{"formula": "rutile GeO2", "sg": "P42/mnm", "case": "+0.5% biaxial strain in the (001) plane", "xc": "PET-OMat-S (machine-learned potential)", "volume [Å³ per atom]": 9.8, "expt.": "unstrained GeO2 (P42/mnm): volume 9.21 Å³/atom (diffraction)"}
{"formula": "ReSSe3Sn", "sg": "P3m1, No. 156", "case": "-3% biaxial strain in (0001), no Poisson relaxation", "xc": "LDA", "density of states within about 0.2 eV of the Fermi level [states/eV per atom]": 0.668}
{"formula": "Pd3Au3Sn2", "sg": "R-3m", "case": "on the lattice of Co3Au3Sn2", "xc": "r²SCAN+rVV10", "calculated band gap [eV]": 0.00}
{"formula": "TlTaO4 (thallium tantalum oxide)", "sg": "Cmc21, No. 36", "case": "biaxial ε∥ = -0.8%, (001) plane", "xc": "PBE", "longest distance from Tl to its first shell of neighbours [Å]": 2.530, "strain normal to the (001) plane [%]": 0.453}